Computed values

Rb4H2O2BrCl (#6) by HSEsol -> V/N 24.5 Å³ per atom
Zn6Zr (#225) by AM05 -> V/N 17.8 Å³ per atom
FrRbAg2Te2 (P-3m1), at 3 GPa by PET-MAD-S 1.6+D3(BJ) (machine-learned potential) -> V/N 32.2 Å³ per atom
Cu4YLa (#216) by SevenNet-0 (machine-learned potential) -> V/N 18.1 Å³ per atom
barium nickelate (#186), +2% isotropic strain within the (0001) plane by PBEsol -> V/N 13.4 Å³ per atom; vs observed: unstrained BaNiO3 (P63mc): volume = 13.20 Å³/atom (diffraction)
tin niobate (#15) by r2SCAN -> V/N 13.0 Å³ per atom; vs observed: volume = 12.87 Å³/atom (diffraction)
LiAg3ZrSe4 (P-43m) by TM -> V/N 25.2 Å³ per atom
SrMgIrGa (R3m) by HSE06 -> V/N 23.7 Å³ per atom
AgCd (#141) by HSE12s -> V/N 19.3 Å³ per atom; vs observed: AgCd (Pm-3m): volume = 18.46 Å³/atom (diffraction)
PdPtFe2 (#123), +1.6% isotropic strain within the (001) plane by PBEsol -> V/N 13.5 Å³ per atom
ZnPtHfSc (#99) by PBEsol -> V/N 17.5 Å³ per atom
NbTaZr2Ge2 (#71), -3% isotropic strain within the (001) plane by HISS -> V/N 17.6 Å³ per atom
Ca2ZrTiN4 (P4mm) by r2SCAN -> V/N 14.7 Å³ per atom
AgNiIr10 (#139) by TM -> V/N 14.0 Å³ per atom
alpha-cristobalite germania (#92) by r2SCAN -> V/N 14.7 Å³ per atom; vs observed: GeO2 (P42/mnm): volume = 9.26 Å³/atom (diffraction)
MoSSe (#8), +2.25% isotropic strain within the (100) plane by r2SCAN+D3(BJ) -> V/N 19.8 Å³ per atom
HfZrMoRh (P4mm) by HSE06 -> V/N 17.8 Å³ per atom
ordered Hf0.75Zr0.25O2 (#115), -0.75% isotropic strain within the (100) plane by TM -> V/N 11.0 Å³ per atom
zincblende mercury selenide (#216), ε_[111] = -0.5%, uniaxial by PBEsol -> V/N 29.0 Å³ per atom; vs observed: unstrained HgSe (F-43m): volume = 27.98 Å³/atom (diffraction)
AgInZrSe3 (P21/m) by PET-OMat-S (machine-learned potential) -> V/N 26.1 Å³ per atom
AuPt5 (#123), +1.2% isotropic strain within the (001) plane by EAM (force field) -> V/N 16.1 Å³ per atom
ordered In0.5Al0.5P (#115) by r2SCAN -> V/N 22.9 Å³ per atom
MoWGeSi3 (#8) by PET-OMAD-S (machine-learned potential) -> V/N 13.7 Å³ per atom
Y3SbBi2 (P-3m1) by HSE06 -> V/N 30.8 Å³ per atom